* rocksalt lanthanum phosphide, shear strain of +3.6% between the [110] and [001] directions: PBEsol (remark: doubtful) density of states within about 0.2 eV of the Fermi level 0.117 states/eV per atom
* HfSSe, isolated sheet: HSE06@PBE calculated band gap 1.68 eV
* Ta2Si3C4Ge [#156]: LDA density of states within about 0.2 eV of the Fermi level 0.467 states/eV per atom
* Lu-Co-Al compound LuCoAl [#38]: PBE volume 16.7 Å³/atom
* Ca2TiSiO6 [#123]: PBEsol energy of formation -3.09 eV/atom
* gallium aluminum phosphide GaAl2P3 [#44]: PET-MAD-S 1.6 (machine-learned potential) (remark: without LO-TO splitting) top optical phonon 438 cm-1
* Ni-Cu-Sn compound Ni3Cu3Sn2 [#6], +1.5% (001) biaxial strain: PBE lattice constant a 4.748 Å, lattice constant b 4.381 Å, lattice constant c 5.337 Å, density 9.036 g/cm³, mean distance to the nearest neighbour 2.606 Å, shortest distance from Sn to its first shell of neighbours 2.647 Å
* SiSn [R-3m]: LDA (remark: doubtful) mean Fermi velocity 4.848 10⁵ m/s
* h-boron nitride, -1% (0001) biaxial strain: GW (G0W0@PBE) calculated band gap 5.19 eV; vs observed: unstrained BN (hexagonal, P63/mmc): band gap 5.9 eV (direct)
* Ge2SbAsTe5 [#156], ε_[1-100] = -2.4%, uniaxial: rev-vdW-DF2 energy relative to the unstrained cell 3.510 meV/atom, uniaxial stress, positive in tension -1.631 GPa
* yttrium pyrosilicate (Y2Si2O7) [#11], ε_[100] = +2%, uniaxial: revPBE mean electron mass 0.49 m_e
* HfTi2SnO8 [Imm2]: WC hole mass (harmonic mean over directions) 1.944 m_e
* BiSb3Se6, isolated sheet: PW91 ionization energy 5.52 eV
* B2 ruthenium monosilicide: r2SCAN shear modulus (Hill average) 117.2 GPa, Young's modulus (Hill average) 309.0 GPa, energy relative to the P213 structure 12.08 meV/atom
* Ti-W-Mo-Al compound Ti2WMoAl12 [#139], under 6 GPa pressure: PBEsol volume 14.5 Å³/atom
* 2H-gallium(III) phosphide, -0.5% (0001) biaxial strain: AM05 mean electron mass 0.18 m_e; vs observed: GaP (F-43m): electron mass 0.25 m_e (n-type, cyclotron mass, B along [100], pulsed-field cyclotron resonance)
* tin zinc oxide SnZn2O3 [#5]: SevenNet-l3i5 (machine-learned potential) volume 14.5 Å³/atom
* barium yttrium manganese oxide Ba2Y2Mn4O11 [#65]: PBE+U largest spin moment on one atom 3.850 μB
* bcc indium: WC density of states within about 0.2 eV of the Fermi level 0.501 states/eV per atom, mean Fermi velocity 13.80 10⁵ m/s
* rutile TiO2 [P42/mnm]: PBEsol energy of formation -3.14 eV/atom; vs observed: formation enthalpy -945 kJ/mol (rutile, 298 K)
* titanium hafnium niobium oxide TiHf2NbO8 [#35]: LDA energy of formation -3.54 eV/atom
* cadmium tin bromide CdSnBr4 [#12]: LDA volume 29.4 Å³/atom
* Ga5PAs2Sb2 [#160]: PET-OMAD-S (machine-learned potential) energy of formation -0.21 eV/atom
* TaMoS2Se2 [P-6m2], -1.2% biaxial strain in the (0001) plane: PBE+D3(BJ) strain normal to the (0001) plane 0.336 %
* Pd-Au compound PdAu [#166], +1% (0001) biaxial strain: PBEsol calculated band gap 0.00 eV
* Mn2NCl [#156], AFM stacking of FM (11-20) layers: PBE volume 14.8 Å³/atom
* Na4Br3Cl [#221], under 2 GPa pressure: PET-OMAD-S+D3(BJ) (machine-learned potential) volume 22.2 Å³/atom
* magnesium zinc sulfide MgZn3S4 [#156], +0.75% (0001) biaxial strain: HSE06 calculated band gap 3.56 eV; vs observed: Zn0.75Mg0.25S (alloy, P63mc): band gap 3.95 eV (film, 300 K, optical transmission)
* NbMoSe2Te2 [#187]: rev-vdW-DF2 density of states within about 0.2 eV of the Fermi level 0.597 states/eV per atom
* NbSiC2 [P3m1], -1.6% biaxial strain in the (0001) plane: PBE volume 12.1 Å³/atom
* GdGaOSe2 [#29]: PBE+U lattice constant a 5.764 Å, lattice constant b 12.57 Å, lattice constant c 5.787 Å
* iron germanide Fe3Ge2 [#187]: LDA energy of formation -0.16 eV/atom